Simulation summary

| formula | symmetry | theory | remark | magnetic moment per atom [μ_B/atom] | experimental value |
|---|---|---|---|---|---|
| Ga2 O3 Zr1 | P2₁/c, #14 | r2SCAN meta-GGA | - | 0.00 | - |
| perovskite BaZrS₃ | Pnma, #62 | r2SCAN meta-GGA | - | 0.00 | - |
| Au1 Cs4 In1 Sn3 | P1, #1 | HSEsol | - | 0.00 | - |
| Co1 Mn2 Si3 | P2₁, #4 | r2SCAN meta-GGA | the magnetic order is undecided | 0.68 | - |
| BiSbCl8 | P2 | rev-vdW-DF2 | - | 0.00 | - |
| Ta2 Te5 | Pnma, #62 | r2SCAN+rVV10 | - | 0.00 | - |
| O6 Sc2 Sn1 Ti1 | P1̄, #2 | r2SCAN+rVV10 | - | 0.00 | - |
| Ca3 Ru1 | P3̄m1, #164 | r2SCAN meta-GGA | - | 0.00 | - |
| As6 Ba3 Cu2 Mg1 Mn6 Te2 | Imm2, #44 | r2SCAN meta-GGA | - | 0.00 | - |
| Ag1 Ca1 Se2 | R3m, #160 | r2SCAN meta-GGA | - | 0.00 | - |
| tetragonal Mn2RhSn | I-4m2 | r2SCAN meta-GGA | - | 0.00 | saturation moment per atom = 0.4925 μB (inverse tetragonal Heusler, 1.8 K, SQUID magnetometry) |
| B2 Mn1 W2 | Cmmm, #65 | r2SCAN meta-GGA | - | 0.00 | - |